At the r2SCAN+rVV10 level, MnSe2 (space group Pnnm) shows a magnetization M of 0.00 μ_B/atom. As measured, MnSe2 (P-3m1) has a saturation moment per atom of 1.3 μB (monolayer, film, approximate, MBE-grown on GaSe-seeded GaAs).
According to r²SCAN, BaLaMgTaO$_{6}$ (space group F$\bar{4}$3m, No. 216) has a density ρ of 7.36 g/cm^3, an energy relative to competing phases of 57 meV/atom and an atomization energy per atom of 6.60 eV atom⁻¹.
According to r2SCAN+rVV10, YScS$_{3}$ (space group Pnma, No. 62) has a heat of formation of -2.25 eV atom⁻¹.
At the r²SCAN level, KBaSn4 (space group P-3m1) shows a cell volume per atom of 36.4 A^3/atom.
At the r²SCAN level, BaNiO2 (space group Cmcm) shows a cell volume per atom of 15.7 A^3/atom. Measurements on BaNiO2 (Cmcm) find a volume of 15.58 Å³/atom (diffraction).
At the rev-vdW-DF2 level, β-InSe (space group P63/mmc) shows a cell volume per atom of 30.0 A^3/atom.
According to PBE, bracewellite (CrO(OH)) has a density ρ of 4.27 g/cm^3, an energy relative to competing phases of 17 meV/atom and an atomization energy per atom of 4.77 eV atom⁻¹. When it is measured, the density is 4.47 g/cm³ (bracewellite, single crystal).
At the PBEsol level, BaCuO$_{2}$ (space group Cmcm, No. 63) shows a frontier d-band width of 0.95 eV, a maximum hopping amplitude t$_{max}$ of the frontier d bands of 0.084 eV, an electronic dimensionality from the connectivity of the dominant hopping integrals of 2 and an on-site energy spread within the frontier d manifold of 0.00 eV.
At the r²SCAN level, Sc$_{2}$W$_{3}$O$_{12}$ (space group R3, No. 146) shows a magnetization M of 0.00 μ_B/atom.
According to r²SCAN, Ir$_{3}$S$_{8}$ (space group R$\bar{3}$, No. 148) has a heat of formation of -0.44 eV atom⁻¹.
According to r2SCAN+rVV10, VBr2 (space group P-3m1) has a magnetization M of 0.00 μ_B/atom.
At the r²SCAN level, Pr$_{3}$MgBi$_{5}$ (space group P6$_{3}$/mcm, No. 193) (remark: 4f moments left out) shows a magnetization M of 0.00 μ_B/atom.
At the r2SCAN+U level, KCo$_{3}$O$_{6}$ (space group C2, No. 5) shows a cell volume per atom of 13.0 A^3/atom.
According to r2SCAN+rVV10, ordered Sc$_{0.5}$Al$_{0.5}$N (space group R$\bar{3}$m, No. 166) has a cell volume per atom of 9.8 A^3/atom.
At the r²SCAN level, Ta6Ni8Os8Be7 (space group Fm-3m) shows a magnetization M of 0.00 μ_B/atom.
At the r2SCAN+U level, AlCrO3 (space group R-3) shows a calculated smallest valence-to-conduction band separation at the same k-point of 3.84 eV.
According to PBE, GaTi4S8 (space group F-43m) has a magnetization M of 0.00 μ_B/atom.
At the r²SCAN level, Cs2Cu3S4 (space group Fmmm) shows a relative contribution of sulfur p orbitals to the density of states at the Fermi energy of 59 %.
According to r²SCAN, FeNi4P (space group C2/m) has a magnetization M of 0.77 μ_B/atom.
According to DD-RSH-CAM with spin-orbit coupling, SnP2Se6 (space group R3) has a calculated energy by which the lowest direct gap exceeds the band gap with the DD-RSH-CAM functional of 0.16 eV.
According to r2SCAN+U, Rb$_{3}$CrTeF$_{5}$ (space group C2/m, No. 12) has a cell volume per atom of 25.1 A^3/atom.
At the r2SCAN+rVV10 level, KTiF$_{4}$ (space group P4/mmm, No. 123) shows a density ρ of 2.75 g/cm^3, an energy relative to competing phases of 81 meV/atom and an atomization energy per atom of 5.03 eV atom⁻¹.
At the HSE06 level, Sr$_{2}$InBSe$_{5}$ (space group Pmc2$_{1}$, No. 26) shows a calculated E$_{g}$ of 2.33 eV.
According to PBEsol+U+V, Cs$_{2}$NaFeF$_{6}$ (space group Fm$\bar{3}$m, No. 225) has a d character of the VBM (PBEsol+U+V) of 25 %, an average U value from linear response theory of 4.78 eV and a mean linear-response V (metal–ligand) of 1.64 eV.